Computed values

When a 2D form of hafnium zirconium selenide Hf3ZrSe8 (ε_xx = +6%, other strain components zero, x ∥ shortest lattice vector) is calculated with DFT-PBE, the mean NN distance is 2.685 Å, the thickness t measured between outermost atomic centres is 3.053 Å, the shortest Se–X distance (X in the first shell) is 2.680 Å and the distance from selenium to the furthest atom in its first coordination sphere is 2.746 Å. When Ag3In4Sb in Pm is calculated with DFT-r2SCAN, the DOS within ~0.2 eV of E_F is 0.344 states/eV per atom. We ran DFT-PBE on AuInSTe in R3m (remark: doubtful: the average over energy may be far from the value at the Fermi level itself, and can even change the other way) and found that its DOS within ~0.2 eV of E_F is 0.083 states/eV per atom. We ran GW (G0W0 from PBE) on In3GaSe3S in P3m1 and found that its calculated minimum direct band gap is 1.071 eV. As measured, KI (Fm-3m) has a shear modulus of 6.21 GPa, a Young's modulus of 14 GPa, a C11 of 27 GPa (single crystal, 298 K), a C12 of 4.5 GPa (cubic, single crystal, 300 K), a C44 of 3.7 GPa (rocksalt) and a Poisson's ratio of 0.29 (polycrystal, 298 K). We ran SevenNet-0 (machine-learned potential) on B1 KI and found that its G_H is 3.05 GPa, its isotropic Young's modulus in the Voigt–Reuss–Hill (VRH) scheme is 8.38 GPa, its C11 is 25.55 GPa, its C12 is 4.14 GPa, its C44 is 0.83 GPa and its Poisson's ratio (Voigt–Reuss–Hill average) is 0.376. When Al3AsSb2 in I-4m2 is calculated with DFT (LDA), the C13 is 46.45 GPa, the C33 is 89.90 GPa, the C44 is 41.08 GPa, the Poisson's ratio (Voigt–Reuss–Hill average) is 0.276, the empirically estimated Vickers hardness is 4.886 GPa and the polycrystalline longitudinal sound velocity is 5.012 km s⁻¹. Measurements on unstrained SiC (phase not stated) find a hole mass of 1 m_e. We ran DFT-PBEsol on 21R-SiC in R3m (+1.5% uniaxial strain parallel to [0001]) and found that its hole effective mass (harmonic mean over directions) is 0.699 m0, its total energy per atom referenced to zero strain is 3.777 meV per atom and its uniaxial tensile stress (negative in compression) is 7.808 GPa. When the hafnium zirconium nitride Hf2Zr5N7 in C2/m (C2/m ordering, 38% unlike pairs) is calculated with DFT-PBE, the cell volume per atom is 12.1 Å3/atom. Experimentally, SrHfO3 (Pnma) has a band gap of 6.1 eV (film, spectroscopic ellipsometry). We ran HSE06@PBE on the strontium hafnium oxide SrHfO3 in Imma (+1% uniaxial strain parallel to [100]) and found that its calculated minimum direct band gap is 5.962 eV. When intermetallic Fe5Pt3Ni4 in Pm (-2.4% biaxial strain parallel to (001)) is calculated with DFT-PBEsol, the DOS within ~0.4 eV of E_F is 1.010 states/eV per atom, the spin polarisation of the electronic states near the Fermi level is -26.50 %, the max. atomic spin moment m_s is 2.754 Bohr magnetons, the total energy per atom referenced to zero strain is 17.93 meV per atom and the average in-plane stress (tensile positive) is -10.10 GPa. We ran PET-OMat-S (machine-learned potential) on MgVCrO4 in Imma and found that its cell volume per atom is 11.1 Å3/atom. In experiments on HgS (α, P3121), the formation enthalpy is -58 kJ/mol. We ran rev-vdW-DF2 on rock-salt HgS in Fm-3m (starting from the halite prototype) and found that its E_form is -0.09 eV atom⁻¹. We ran DFT-PBEsol on Pd2RuNiGe2 in P-6m2 and found that its DOS within ~0.2 eV of E_F is 0.556 states/eV per atom. We ran DFT (LDA) on ZrSSe in C2/m (on the lattice of SnSSe) and found that its hole effective mass (harmonic mean over directions) is 0.314 m0. When MgMnGe4 in I4/mcm is calculated with DFT-PBE, the max. atomic spin moment m_s is 0.450 Bohr magnetons. When CdZn5SeTe5 in P3m1 is calculated with DFT-PBEsol, the E_form is -0.41 eV atom⁻¹. We ran DFT-PBE on TiTaNbCo9 in Amm2 (remark: doubtful) and found that its spin polarisation of the electronic states near the Fermi level is -46.79 %. When α-Ti in P63/mmc is calculated with DFT (LDA), the ρλ figure of merit for basal-plane transport is 11.93 10⁻¹⁶ Ω m² and the ρλ figure of merit for c-axis transport is 9.248 10⁻¹⁶ Ω m². When Ga2S2Te in I41md (+2.4% biaxial strain parallel to (001)) is calculated with PET-OMat-S+D3(BJ) (machine-learned potential), the total energy per atom referenced to zero strain is 5.313 meV per atom and the average in-plane stress (tensile positive) is 1.342 GPa. We ran SevenNet-l3i5 (machine-learned potential) on SnSiO4 in C2 and found that its E_form is -2.02 eV atom⁻¹. We ran DFT-r2SCAN on Se in C2/m (external pressure of 2 GPa) and found that its mean carrier speed at the Fermi energy is 6.135 10⁵ m/s. Experimentally, unstrained La2Ti2O7 (P21) has a volume of 12.65 Å³/atom (diffraction). When the lanthanum titanium oxide La2Ti2O7 in Cmc21 (+2% biaxial strain parallel to (001)) is calculated with DFT-r2SCAN, the cell volume per atom is 13.0 Å3/atom. We ran MACE-MPA-0 (machine-learned potential) on the tin molybdenum oxide SnMoO4 in Cmmm (+0.5% biaxial strain parallel to (001)) and found that its cell volume per atom is 12.4 Å3/atom. We ran DFT (LDA) on ZnSnN2 in R3m (+2.25% biaxial strain in the (11-20) plane) and found that its calculated energy gap is 0.00 eV.